Simulation summary

Crystal & Symmetry & System & Theory & Mean atomic volume [Å3/atom] & measured \\
\hline
Li$_2$SrNb$_2$O$_7$ & I4/mmm & -2% biaxial strain parallel to (001) & PBE & 11.9 & unstrained Li2SrNb2O7 (I4/mmm): volume 11.76 Å³/atom (diffraction) \\
Na$_6$VWO$_8$ & P2 & - & PET-OMat-S (machine-learned potential) & 12.2 & - \\
rutile germanium(IV) oxide & - & +1% biaxial strain parallel to (001) & PET-MAD-S 1.6 (machine-learned potential) & 9.4 & unstrained GeO2 (P42/mnm): volume 9.26 Å³/atom (diffraction) \\
VGe$_2$ (vanadium digermanide) & I4/mmm & under an applied pressure of 3 GPa & PET-OMAD-S (machine-learned potential) & 14.0 & - \\